Computed values

According to HSE06, ordered Mg0.5Zn0.5O (R3m) (at 6 GPa) has a calculated direct gap E_g,dir of 3.394 eV. In experiments on Mg0.5Zn0.5O (alloy, P63mc), the band gap is 4.5 eV (film).
According to PBE0+SOC, Ag2S2Sr (P-3m1) has a calculated direct gap E_g,dir of 2.582 eV.
At the LDA level, marcasite-type OsP2 (Pnnm) shows a calculated direct gap E_g,dir of 1.031 eV.
At the LDA level, CuLa3Se7Sn (P63) (biaxial ε_∥ = -1.2%, (0001) plane) shows a calculated direct gap E_g,dir of 1.188 eV.
At the DD-r2SCANH level, B3 MgSe shows a calculated direct gap E_g,dir of 4.471 eV. As measured, it has a band gap of 4.05 eV (zinc blende, 300 K).
At the HSE06 level, AlSb (sheared by +1.5% between the [110] and [001] axes) shows a calculated direct gap E_g,dir of 2.192 eV, a strain energy of 0.853 meV per atom and a shearing stress (τ) of 0.621 GPa. Experiment gives unstrained AlSb (F-43m) a smallest direct gap of 2.22 eV (300 K).
According to LDA, Mg2CdSnS4 (R3m) (on the lattice of Mg2CdZnS4) has a calculated direct gap E_g,dir of 1.484 eV.
At the r2SCAN level, Al2BAs3 (P3m1) (+1% biaxial strain in the (0001) plane) shows a calculated direct gap E_g,dir of 0.620 eV.
At the BEEF-vdW level, Ag2CaSSiTe3 (Cm) shows a calculated direct gap E_g,dir of 1.329 eV.
According to TASK, tetragonal BaO2 (biaxial ε_∥ = -3%, (110) plane) has a calculated direct gap E_g,dir of 3.735 eV.
At the HSE06 level, AlN (P42/mnm) (uniaxially strained by +3% along [110], zero transverse strain) shows a calculated direct gap E_g,dir of 5.035 eV. Experiment gives AlN (F-43m) a smallest direct gap of 5.93 eV (film, spectroscopic ellipsometry).
At the HSE06 level, MgCdSeS (I41md) shows a calculated direct gap E_g,dir of 2.041 eV.
According to HSE06, ordered Si0.3Ge0.7 (R3m) (biaxial ε_∥ = -2%, (0001) plane) has a calculated direct gap E_g,dir of 1.380 eV, a strain energy of 11.40 meV per atom and an average in-plane normal stress (+ tensile, − compressive) of -4.289 GPa.
According to HSE06, Ca3STe2 (I4/mmm) has a calculated direct gap E_g,dir of 2.484 eV.
According to HSE06, AgCdCuSe4Si (I-4) has a calculated direct gap E_g,dir of 1.404 eV.
At the PBEsol level, CdLi2SSe2SiTe (Cm) (biaxial ε_∥ = +0.8%, (001) plane) shows a calculated direct gap E_g,dir of 1.746 eV.
At the GW (G0W0 from HSE06) level, MgAl2TiO6 (R3) (-3.6% uniaxial strain along [0001]) shows a calculated direct gap E_g,dir of 6.235 eV.
At the M06-HF level, AuBa2Bi (Fm-3m) (lattice fixed to that of Ba2AuSb) shows a calculated direct gap E_g,dir of 5.397 eV.
At the r2SCAN+rVV10 level, Sr3Lu2O5Te (P4/mmm) shows a calculated direct gap E_g,dir of 2.809 eV.
According to PBEsol, SnSi11 (P-4m2) (on the lattice of GeSi11) (remark: doubtful: the gap is so narrow that the bands may be crossed or inverted) has a calculated direct gap E_g,dir of 0.119 eV.
At the HSE06 level, ordered Zn0.5Cd0.5Se (Cm) (at 1 GPa) shows a calculated direct gap E_g,dir of 1.840 eV. In the lab, Zn0.5Cd0.5Se (alloy, F-43m) at ambient pressure shows a band gap of 2.1 eV (experimental value quoted from Adachi's 2009 compilation).
At the revTPSS level, CdMg2O4Zn (P4mm) (-4.5% biaxial strain parallel to (001), zero out-of-plane strain) shows a calculated direct gap E_g,dir of 2.290 eV.
At the HSE06 level, GeNiTi (Pnma) (+1% uniaxial strain parallel to [010]) (remark: doubtful: the k-points may have missed a band edge, or a crossing of bands) shows a calculated direct gap E_g,dir of 0.372 eV.
At the M06-SX level, CsSe4TlY2 (P-6m2) (uniaxially strained by +1% along [0001], zero transverse strain) shows a calculated direct gap E_g,dir of 3.001 eV.